Simulation summary

## monoclinic zirconium trisulfide in P2₁/m, No. 11
MACE-MPA-0+D3(BJ) (machine-learned potential) results
remark: without LO-TO splitting
ω_max(Γ): 491 cm⁻¹
measured: highest zone-centre phonon 527 cm⁻¹ (monoclinic ZrS3 type, Raman spectroscopy)

## tetragonal Al₅P₂AsN₂ in I4̄m2, No. 119, under 1.5 GPa pressure
GGA-PBEsol results
static εr: 12.7

## monoclinic SiGe₅P₈ in Cc, No. 9
r²SCAN results
calculated direct gap Eg,dir: 0.555 eV

## tetragonal La₂EuCaMg₂ in I4/mmm, No. 139
GGA-PBEsol results
incompressibility: 26 GPa